Compound & Symmetry & Case & Functional & Remark & Result & measured \\
\hline
CuInOTe & Pmm2, no. 25 & - & r²SCAN & - & electronic density of states near the Fermi level (within about 0.2 eV) 0.285 states/eV per atom; average band velocity magnitude at E$_{F}$ 4.097 10⁵ m/s & - \\
ordered Sn$_{0.5}$Ge$_{0.5}$Te & Cm, no. 8 & - & LAK & doubtful: it includes the strain energy of another functional's geometry & E$_{f}$ -0.04 eV atom⁻¹ & - \\
ordered Hf$_{0.75}$Zr$_{0.25}$Se$_{2}$ & C2/m, no. 12 & - & vdW-DF-cx & - & E$_{f}$ -1.26 eV atom⁻¹ & - \\
CuAu-ordered InCuSe$_{2}$ & - & [001] axis strained uniaxially by +3% & PBE+D3(BJ) & - & lowest zone-center optical phonon frequency (negative if imaginary) 48.34 1/cm & - \\
ordered Ba$_{0.5}$Sr$_{0.5}$TiO$_{3}$ & P4/mmm, no. 123 & - & PBEsol & - & cell volume per atom 12.2 A^3/atom & - \\
AgK$_{5}$Te$_{3}$ & P-62m, no. 189 & at 1 gigapascals & PBEsol & - & lattice parameter a 9.174 Å; unit-cell parameter c 4.762 Å; mass per unit volume 3.283 g cm⁻³; average nearest-neighbour interatomic distance 3.078 Å; minimum distance from K to its nearest neighbors 3.239 Å; first-shell K bond distance (max.) 3.536 Å & - \\
SnInO$_{3}$Br & Pmmm, no. 47 & - & PBEsol & doubtful & electronic density of states near the Fermi level (within about 0.2 eV) 0.111 states/eV per atom & - \\
cubic ZrSrO$_{3}$ & Pm-3m, no. 221 & - & MACE-MPA-0 (machine-learned potential) & - & cell volume per atom 14.8 A^3/atom & ZrSrO3 (Pnma): volume 13.79 Å³/atom (diffraction) \\